Simulation summary

| formula | symmetry | case | experiment | theory | remark | result |
|---|---|---|---|---|---|---|
| SnSi3C2Ge2 | Cm | pressure: 1.5 GPa | - | GGA-PBEsol | - | average volume per atom 15.7 Å³/atom |
| Ca2CoOsO6 | I4/m | - | Ca2CoOsO6 (P21/c): saturation moment per atom 0.177 μB (powder, 5 K, SQUID hysteresis loop to 5 T) | AM05 | - | net magnetic moment μ 0.39 Bohr magnetons per atom |
| Fe4Ni2GaSn | P-4m2 | - | - | MS-B86bl | - | D(E) averaged from about 0.2 eV below to about 0.2 eV above EF 0.445 states/eV per atom; spin polarisation near the Fermi level -11.71 %; largest atomic spin magnetic moment 2.807 Bohr magnetons |
| Ru2PtNiAl4 | P4mm | - | - | r2SCAN+rVV10 | - | formation energy per atom -0.81 eV/atom |
| Zr4CoSi4 | C2/m | - | - | PET-OMat-S (machine-learned potential) | - | average volume per atom 16.7 Å³/atom |
| Cd2ScPd3 | P4/mmm | - | - | GGA-PBEsol | - | bulk modulus 132 GPa |
| Co2TaAl | P4/mmm | at the lattice parameters of Ti2TaAl | unstrained Co2TaAl (Fm-3m): ordered moment 0.75 μB (for Co) | rSCAN | - | D(E) averaged from about 0.2 eV below to about 0.2 eV above EF 0.372 states/eV per atom; Fermi velocity averaged over the Fermi surface 3.946 10⁵ m/s; spin polarisation near the Fermi level 46.14 %; largest atomic spin magnetic moment 1.409 Bohr magnetons |
| Ba2SrCl6 | P-62m | - | - | r²SCAN | - | Debye temperature ΘD from the average sound velocity 239.1 K |
| Cd5Mg2S6Se | R3m | - | - | PET-OMat-S+D3(BJ) (machine-learned potential) | - | formation energy per atom -0.88 eV/atom |
| BaPt4Ag | F-43m | - | - | LDA (VWN) | - | calculated band gap 0.00 eV |
| MoNb2Se3Te3 | P3m1 | - | - | r2SCAN+rVV10 | - | calculated band gap 0.00 eV |
| Ru3Co | Pmm2 | - | - | r²SCAN | - | average volume per atom 12.9 Å³/atom |
| Na2CeN2 | P-3m1 | - | - | GGA-PBEsol | - | calculated lowest direct band-gap energy E_dir 1.533 eV |
| Cs2CdS2 | Ibam | - | - | GGA-PBEsol | - | formation energy per atom -1.04 eV/atom |
| Hf2VS2Se4 | P-3m1 | uniaxial strain ε = -0.8% along [0001] | - | v2-sregTM | - | net magnetic moment μ 0.12 Bohr magnetons per atom |
| Ba2AlBiO6 | Fm-3m | - | - | r²SCAN | - | calculated band gap 0.18 eV |
| Cr5Se4 | I4/m | - | - | GGA-PBEsol | - | average volume per atom 15.0 Å³/atom |
| TaO2 (tantalum(IV) oxide) | P21/c | - | - | SevenNet-0 (machine-learned potential) | - | total energy with respect to the rutile-type structure -16.54 meV per atom |
| Pd3Se | Cmcm | - | - | MACE-MPA-0 (machine-learned potential) | without LO-TO splitting | maximum zone-center phonon frequency (no LO-TO splitting) 209 cm-1 |
| Si13C | I-4m2 | - | - | PET-OMat-S (machine-learned potential) | - | bulk modulus 95 GPa |
| body-centered cubic elemental lithium | - | - | density 0.53 g/cm³ (bcc, 298 K), a = 3.509 Å (bcc, 293 K) | GGA-PBEsol | - | density 0.572 g/cc; average nearest-neighbor distance ⟨dNN⟩ 2.969 angstrom; a-axis length 3.428 angstrom; mean distance d_avg of the 8 nearest atoms from the Li site 2.969 angstrom |
| C6Cl2N4S2 | P21/c | at 2 GPa | - | r2SCAN+D3(BJ)-ATM | - | calculated lowest direct band-gap energy E_dir 1.255 eV |
| Ru2CoNiAl4 | Immm | - | - | HSE | doubtful: it includes the strain energy of another functional's geometry | formation energy per atom -0.79 eV/atom |
| Mn2AlGa | P4/mmm | - | - | GGA-PBEsol | - | D(E) averaged from about 0.2 eV below to about 0.2 eV above EF 0.886 states/eV per atom; Fermi velocity averaged over the Fermi surface 2.563 10⁵ m/s; spin polarisation near the Fermi level -75.02 %; largest atomic spin magnetic moment 1.818 Bohr magnetons; orbital moment m_orb of the most strongly magnetic element 0.032 Bohr magnetons |